DFT results

crystal  space group  system  method  remark  result  experiment
SrAuGa₃  I4mm  -  SevenNet-l3i5 (machine-learned potential)  -  G_Hill 13.57 GPa; modulus of elasticity (Hill average) 37.72 GPa; elastic stiffness constant C11 69.41 GPa; elastic stiffness constant C12 42.71 GPa; elastic stiffness constant C13 51.73 GPa; elastic stiffness constant C33 90.13 GPa  -
GaBF4  I-42m  -  r²SCAN  without LO-TO splitting  maximum zone-center phonon frequency (no LO-TO splitting) 1018 cm^-1  -
Sc₂AlN₃  I4/mmm  (001) in-plane biaxial strain of -1%  GGA-PBEsol  -  strain energy Es 3.011 meV/atom; mean in-plane stress (negative in compression) -4.686 GPa  -
MgMoO₄  I4₁/amd  -  MS1  -  orientationally averaged effective hole mass (harmonic average) 4.129 m_e  -
moissanite-6H (SiC)  -  (101̄0) in-plane biaxial strain of -0.5%  LC-ωPBE  -  computed E_gap 7.81 eV  unstrained SiC (6H, P63mc): band gap = 3.0 eV (UV-Vis-NIR transmission)
CuV2O6  P-1  -1% uniaxial strain along [001]  PBEsol+DMFT  -  computed E_gap 2.23 eV  -
Hf₂SbS  R3m  -  LDA  -  electronic density of states near the Fermi level (within about 0.2 eV) 0.614 states/eV per atom; average vF 4.839 10⁵ m/s  -
Cs2K2Mg4SbP3  I4mm  -  GW (G0W0@r2SCAN)  -  computed E_gap 2.23 eV  -
Ti3PtCo2  P4/mmm  -  PET-OMat-S (machine-learned potential)  -  compression modulus 171 GPa  -
CuSn₂  Fm3̄m  -  r²SCAN  without LO-TO splitting  maximum zone-center phonon frequency (no LO-TO splitting) 128 cm^-1  -
Hf₂BSe  R3m  -  GGA-PBEsol  -  elastic stiffness constant C13 84.48 GPa; elastic stiffness constant C33 290.1 GPa; elastic stiffness constant C44 119.8 GPa; orientationally averaged unscreened plasma frequency 3.669 eV; bare in-plane plasma frequency ωp,ab 4.175 eV; Drude plasma frequency for light polarized along c 2.348 eV  -
InAl3N4  R3m  +3.6% biaxial strain in the (0001) plane  GGA-PBEsol  -  lattice parameter a 3.308 Å; lattice constant c 31.17 Å; ρ 4.247 g/cc; average nearest-neighbor distance ⟨dNN⟩ 1.925 Å; d_min(In–first shell) 2.092 Å; maximum distance from In to its first-shell neighbors 2.179 Å  -
MoVTe₄  P6̄m2  -  r2SCAN+rVV10  without LO-TO splitting  maximum zone-center phonon frequency (no LO-TO splitting) 305 cm^-1  -
ordered In₀.₈Ga₀.₂As₀.₆Sb₀.₄  R3m  (112̄0) in-plane biaxial strain of +0.5%  PET-OMAD-S (machine-learned potential)  -  mean atomic volume 29.8 Å³ per atom  -
Sn₅Ge₄Pb₃  P3m1  -  LDA  -  electronic density of states near the Fermi level (within about 0.4 eV) 0.181 states/eV per atom  -
SbGa2B2P5  R3m  at 1.5 GPa  r2SCAN+D4+SOC  -  electronic density of states near the Fermi level (within about 0.2 eV) 0.226 states/eV per atom  -